DFT results

Crystal	Space group	System	Functional	Remark	Work function [eV]	expt.
CoSi2	-	(221) facet, fluorite structure, unreconstructed, vicinal to (111), terraces terminated by a complete Si-Co-Si trilayer, third most stable edge termination in PBEsol at mid-range chemical potentials, lowest-coordinated atom 4-fold Co, Si deficit of 1 per period relative to bulk plus terraces	LDA on rescaled PBEsol geometries	not checked against measurements	4.91	-
Pt2Si	I4/mmm, #139	(211) facet, outer planes as cut: Pt/Pt/Si/Pt at depths of 0.0/0.8/1.3/1.7 Å, axes: 4.0 × 4.0 × 6.0 Å	optB88-vdW//rev-vdW-DF2	not checked against measurements	5.54	Pt2Si (I4/mmm): work function 5.6 eV (approximate mid-value of reported values)
Rh(111) surface alloy with 25 at.% Mo in the outermost layer	-	-	DFT-PBEsol	the added element's arrangement is assumed	5.25	-
TiSi2	Fddd	(111) surface, outer planes as cut: Ti/Ti/Si/Si at depths of 0.0/0.9/1.3/2.2 Å, axes: 4.8 × 8.3 × 8.5 Å	RPBE//rev-vdW-DF2	not checked against measurements	3.00	TiSi2 (Fddd): work function 3.95 eV
Ta(110) with Ag in a quarter of its top layer	-	-	RPBE	the added element's arrangement is assumed	4.26	-
CuAl	C2/m	(100) surface, outer planes as cut: Cu/Cu/Al/Al at depths of 0.0/0.2/1.0/1.3 Å, axes: 12.1 × 4.1 × 6.9 Å	r²SCAN+rVV10//rev-vdW-DF2	not checked against measurements	4.23	-
IrSi	Pnma, #62	(001) facet, outer planes as cut: Ir/Si/Si/Ir at depths of 0.0/0.9/1.7/2.6 Å, axes: 5.6 × 3.3 × 6.3 Å	RPBE//rev-vdW-DF2	not checked against measurements	4.73	IrSi (Pnma): work function 5.08 eV (photoemission in UHV)
Ir	Fm-3m	(553) surface, unreconstructed, vicinal to (111)	RPBE on rescaled PBEsol geometries	not checked against measurements	5.08	Ir (fcc, Fm-3m): work function 5.27 eV (298 K)